Computed values

Compound & Space group & System & Functional & Remark & Result & observed \\
\hline
HfSnO$_4$ & Cmmm, #65 & +1.2% [001] uniaxial strain & HSE06@PBE & - & calculated energy band gap 4.12 eV & - \\
MgSiN$_2$ & R3m, #160 & (0001)-plane biaxial strain: -1.5% & HSE06@PBE & - & calculated direct band gap 3.000 eV & MgSiN2 (Pna21): smallest direct gap 6.35 eV (film, optical transmittance) \\
Mo$_2$Ru$_2$CP$_3$ & P3m1, #156 & (0001)-plane biaxial strain: +2.25% & DFT-r2SCAN & - & atomic volume 13.6 Å³/atom & - \\
ordered W$_{0.5}$Mo$_{0.5}$Se$_2$ & - & nanosheet, uniaxially strained in-plane by +1.5%, normal to a shortest lattice vector, remaining dimensions unchanged & DFT-PBEsol & - & lowest q = 0 optical phonon frequency ν$_{opt}$ (minus sign if imaginary) 99.80 1/cm & - \\
L12 MnZn$_3$ & Pm$\bar{3}$m, #221 & - & DFT-r2SCAN & not the ground state; doubtful & atomic volume 13.8 Å³/atom & volume 14.38 Å³/atom (diffraction) \\
HfPtSe$_4$ & P2/m, #10 & - & optB88-vdW & doubtful: it includes the strain energy of another functional's geometry & formation energy from the elements -0.79 eV/atom & - \\
ordered Mg$_{0.5}$Zn$_{0.5}$O & I4$_1$/amd, #141 & +1% [100] uniaxial strain, lateral dimensions fixed & DFT-PBEsol & without LO-TO splitting & top zone-centre optical mode 490 1/cm & - \\
Ga$_3$N$_2$Sb & P3m1, #156 & - & DFT-PBE & doubtful: it includes the strain energy of another functional's geometry & formation energy from the elements -0.09 eV/atom & - \\
CdCl$_2$ & R$\bar{3}$m, #166 & - & rev-vdW-DF2 & without LO-TO splitting & top zone-centre optical mode 223 1/cm & - \\
HfCrCN & P3m1, #156 & - & PET-OMat-S (machine-learned potential) & without LO-TO splitting & top zone-centre optical mode 772 1/cm & - \\
In2YAlN4 & P3m1 & - & DFT (LDA) & doubtful: it includes the strain energy of another functional's geometry & formation energy from the elements -0.87 eV/atom & - \\
SrCaZr2O6 & P4/mmm & - & DFT (LDA) & - & lowest q = 0 optical phonon frequency ν$_{opt}$ (minus sign if imaginary) -170.4 1/cm & - \\